Computed values

SbSi3N3 [P63mc, hexagonal] was studied in hybrid DFT (HSE06), where its atomic volume equals 14.9 A^3/atom. Within DFT (r2SCAN), CsAgTe [P4/nmm, tetragonal] is found to have an atomic volume of 36.0 A^3/atom. Within DFT (r2SCAN), IrPt3Sn4 [P-3m1] is found to have an atomic volume of 20.1 A^3/atom. BaMn3(P2O7)2 [P21/c, monoclinic] was studied in r2SCAN+U, where its atomic volume equals 12.7 A^3/atom. Measurements on BaMn3(P2O7)2 (P21/c) find a volume of 12.66 Å³/atom (293 K, diffraction). Zr3Tl2N2 [P-3m1] was studied in DFT (r2SCAN), where its atomic volume equals 17.4 A^3/atom. Within DFT (r2SCAN), Ba5SrPb2Ti3SnO18 [Cm, monoclinic] is found to have an atomic volume of 13.9 A^3/atom. V2AsSe [P-6m2, hexagonal] was studied in DFT (r2SCAN), where its atomic volume equals 17.6 A^3/atom. Within DFT (r2SCAN), SrPd3O4 [Pm-3n, cubic] is found to have an atomic volume of 12.5 A^3/atom. In experiments on SrPd3O4 (Pm-3n), the volume is 12.36 Å³/atom (diffraction).